1. orthorhombic NiCdO4 (nickel cadmium oxide) (Amm2, #38): vdW-DF-C09 magnetization M 0.04 μB per atom
2. trigonal Ta5Nb5N12 (tantalum niobium nitride) (P321, #150): r2SCAN+rVV10 (remark: doubtful: it includes the strain energy of another functional's geometry) formation energy from the elements -1.37 eV atom⁻¹
3. WZ AlAs: LDA atomic volume 22.5 Å^3/atom [expt.: AlAs (F-43m): volume = 22.67 Å³/atom (diffraction)]
4. zincblende SnGe: PET-MAD-S 1.6 (machine-learned potential) atomic volume 29.1 Å^3/atom
5. cubic intermetallic CoAl (P2_13, #198): r²SCAN (remark: doubtful) magnetization M 0.32 μB per atom
6. tetragonal CdSn2CuO4 (cadmium tin copper oxide) (P4mm, #99): r²SCAN (remark: doubtful) electronic DOS in a window of about ±0.2 eV centered on the Fermi energy 0.109 states/eV per atom
7. cubic CsPbBr3 (Pm-3m, #221): LDA calculated energy band gap 1.16 eV
8. tetragonal Y2GaInN4 (yttrium gallium indium nitride) (I-4m2, #119): PBE softest optical mode frequency at q = 0 (negative if unstable) -205.0 cm^-1, direction-averaged optical dielectric constant 9.328, long-wavelength refractive index n∞ averaged over polarisation directions 3.054